We ran r2SCAN on Dy3Cu2Ga3 (space group Cmcm) and found that its shear modulus is 46.9 GPa and its Young's modulus is 119 GPa. We ran AFQMC on the volume (against r2SCAN) on AgAsO2 (space group P21) and found that its correction by AFQMC to the volume is 0.3 %. When Tutton salt Cs2Mg(SO4)2·6H2O is calculated with r2SCAN+U+rVV10, the density is 2.79 g/cm³ and the energy above competing phases is -6 meV/atom. Experiment gives it a density of 2.676 g/cm³ (293 K). When Cu3AsS4 (space group Pmn21) is calculated with HSE06, the computed least direct gap is 1.29 eV, the density is 4.43 g/cm³ and the energy above competing phases is -34 meV/atom. In the lab, it shows a smallest direct gap of 1.44 eV (optical and photocurrent spectra) and a density of 4.51 g/cm³ (enargite, natural mineral, minor Fe and Zn).